Crystal & Symmetry & Case & Method & Remark & Result & lab value \\
\hline
monoclinic KC$_2$N$_2$I & C2/m & - & DD-RSH-CAM & - & computed widest gap near the Fermi level 7.954 eV; computed gap between filled and empty levels 7.954 eV & - \\
orthorhombic Mg$_3$CdZn$_2$O$_6$ & C222 & neutral vacant Zn site (Va$_{\mathrm{Zn}}$), 48-site supercell & GGA-PBEsol & - & computed widest gap near the Fermi level 1.547 eV; computed gap between filled and empty levels 0.000 eV & - \\
monoclinic AgAuS$_2$ & P2$_1$/c & neutral vacant S site (Va$_{\mathrm{S}}$) (site 1 of 2), 32-site supercell & HISS+SOC & - & computed widest gap near the Fermi level 0.887 eV; computed gap between filled and empty levels 0.887 eV & - \\
alpha-PbO2-type TiO$_2$ & - & - & HSE & - & computed widest gap near the Fermi level 4.191 eV; computed gap between filled and empty levels 4.191 eV & TiO2 (Pbcn): band gap 3.18 eV (powder, nanostructure, valence-loss EELS and UV-VIS diffuse reflectance) \\
monoclinic AgInSeO$_5$ & C2/c & neutral vacant In site (Va$_{\mathrm{In}}$), 32-site supercell & B1WC & - & computed widest gap near the Fermi level 0.836 eV; computed gap between filled and empty levels 0.000 eV; net spin moment of the cell 1.002 μB; largest spin moment on one atom 0.507 μB & - \\
Tl2PdHgCl6 & C2/m & In substituting for Tl, 1 in 6 & GGA-PBEsol & - & computed widest gap near the Fermi level 1.206 eV; computed gap between filled and empty levels 1.206 eV & - \\
trigonal Ba$_3$SrNb$_2$O$_9$ & P$\bar{3}$m1 & Lu substituting for Nb (Lu$_{\mathrm{Nb}}$), 1 in every 4 substituted & HISS & doubtful & computed widest gap near the Fermi level 1.839 eV & - \\
orthorhombic In$_3$Ga$_3$P$_4$As$_2$ & Pmm2 & neutral P on the As site (P$_{\mathrm{As}}$) (next to 4 In), 24-site supercell & HSE & - & computed widest gap near the Fermi level 1.349 eV; computed gap between filled and empty levels 1.349 eV & - \\
ScSb3Se6 & P1 & - & CAM-B3LYP & - & computed widest gap near the Fermi level 2.420 eV; computed gap between filled and empty levels 2.420 eV & - \\
wurtzite GaAs & - & Li substituting for Ga (Li$_{\mathrm{Ga}}$), 1 in every 18 substituted & DFT-LDA & - & computed widest gap near the Fermi level 0.315 eV; computed gap between filled and empty levels 0.000 eV & GaAs (phase not stated): band gap 1.43 eV (low-temperature grown) \\
MgPb4S5 & Immm & - & HSE & - & computed widest gap near the Fermi level 0.951 eV; computed gap between filled and empty levels 0.951 eV & - \\
lithium niobate-type MgTiO$_3$ & - & W substituting for Ti (W$_{\mathrm{Ti}}$), 1 in every 8 substituted & TPSS & - & computed widest gap near the Fermi level 3.017 eV; computed gap between filled and empty levels 0.000 eV & undoped MgTiO3 (geikielite, R-3): band gap 3.7 eV \\
ferropseudobrookite (FeTi$_2$O$_5$) & - & neutral vacant Fe site (Va$_{\mathrm{Fe}}$), 48-site supercell & r²SCAN & - & computed widest gap near the Fermi level 1.480 eV; computed gap between filled and empty levels 0.000 eV & - \\
Pt$_2$SSe$_3$ & - & neutral vacant S site (Va$_{\mathrm{S}}$) (site 1 of 2) in a sheet, 36-site supercell & HSEsol & - & computed widest gap near the Fermi level 0.734 eV; computed gap between filled and empty levels 0.734 eV & - \\
trigonal Zn$_8$S$_3$Se$_3$Te$_2$ & P3m1 & neutral Se on the Te site (Se$_{\mathrm{Te}}$) (site 1 of 2), 48-site supercell & RS-DDH & - & computed widest gap near the Fermi level 1.358 eV; computed gap between filled and empty levels 1.358 eV & - \\
rhombohedral RbBrF$_2$ & R$\bar{3}$m & Cs substituting for Rb (Cs$_{\mathrm{Rb}}$), 12.5% Cs doping & HSE & - & computed widest gap near the Fermi level 4.664 eV; computed gap between filled and empty levels 4.664 eV & - \\